{"compound": "MgAgInTe3", "space_group": "Cm", "method": "hybrid DFT (HSE06)", "V/N [A^3/atom]": 34.1}
{"compound": "Zn2AuRh3", "space_group": "P4/mmm, tetragonal", "method": "DFT (PBEsol)", "V/N [A^3/atom]": 13.9}
{"compound": "GaCdCuS3", "space_group": "Cm, monoclinic", "system": "+1.5% biaxial strain in the (001) plane", "method": "DFT (r2SCAN)", "V/N [A^3/atom]": 20.9}
{"compound": "RhCoZr2", "space_group": "P4/mmm, tetragonal", "method": "GAM", "V/N [A^3/atom]": 17.4}
{"compound": "RbLiPtF6", "space_group": "P312", "method": "DFT (r2SCAN)", "V/N [A^3/atom]": 16.5}
{"compound": "tribarium tungstate", "space_group": "C2/m, monoclinic", "method": "vdW-DF", "V/N [A^3/atom]": 17.8}
{"compound": "AlGa4CuTe8", "space_group": "P-42m, tetragonal", "method": "DFT (PBEsol)", "V/N [A^3/atom]": 29.3}
{"compound": "ordered AlAs0.25Sb0.75", "space_group": "P3m1, trigonal", "system": "+1.5% uniaxial strain along [0001]", "method": "DFT (r2SCAN)", "V/N [A^3/atom]": 28.1}
{"compound": "Mg5CdO6", "space_group": "Amm2", "method": "DFT (PBEsol)", "V/N [A^3/atom]": 11.9}
{"compound": "Ag2Pd3Ni5", "space_group": "C2, monoclinic", "method": "DFT (r2SCAN)", "V/N [A^3/atom]": 13.4}
{"compound": "ZnNiPtHf", "space_group": "F-43m, cubic", "method": "SOGGA", "V/N [A^3/atom]": 14.7}
{"compound": "PtS2", "space_group": "R-3m", "system": "-3.6% biaxial strain in the (0001) plane", "method": "GFN1-xTB (tight binding)", "remark": "doubtful: it relaxed to a cell whose proportions differ from the given one's by over 8%", "V/N [A^3/atom]": 16.4, "measured": "unstrained PtS2 (P-3m1): volume = 18.26 Å³/atom (diffraction)"}
{"compound": "InCu4Lu", "space_group": "F-43m, cubic", "method": "HISS", "V/N [A^3/atom]": 15.4}
{"compound": "Ta2Ca3O8", "space_group": "R-3m, rhombohedral", "method": "MS-B86bl", "V/N [A^3/atom]": 15.1}
{"compound": "Ag2Zn2CaBa", "space_group": "P-3m1, trigonal", "method": "DFT (PBEsol)", "V/N [A^3/atom]": 24.3}
{"compound": "kesterite CZTS", "method": "DFT (LDA)", "V/N [A^3/atom]": 18.9, "measured": "volume = 20.02 Å³/atom (293 K, diffraction)"}
{"compound": "Ga5InNP4As", "space_group": "R3, rhombohedral", "method": "LC-ωPBE", "V/N [A^3/atom]": 18.9}
{"compound": "GaAl3Se2S2", "space_group": "Pm, monoclinic", "method": "SCAN+rVV10", "V/N [A^3/atom]": 23.4}
{"compound": "ordered In1.5Ga0.5Sb", "space_group": "P-3m1, trigonal", "method": "SevenNet-l3i5 (machine-learned potential)", "V/N [A^3/atom]": 26.9}
{"compound": "LiTi2", "space_group": "I4/mmm, tetragonal", "method": "hybrid DFT (HSE06)", "V/N [A^3/atom]": 18.6}
{"compound": "K2CdBr3Cl", "space_group": "Cm", "method": "hybrid DFT (HSE06)", "V/N [A^3/atom]": 32.4}
{"compound": "Zr3S3Se2Te", "space_group": "P3m1, trigonal", "method": "r2SCAN+D3(BJ)+SOC", "V/N [A^3/atom]": 24.9}
{"compound": "Sc4Ta4Sn3Ge", "space_group": "I4mm", "method": "r2SCAN+SOC", "V/N [A^3/atom]": 20.8}
{"compound": "AlGe2Sb", "space_group": "I-42d", "method": "HISS", "V/N [A^3/atom]": 26.0}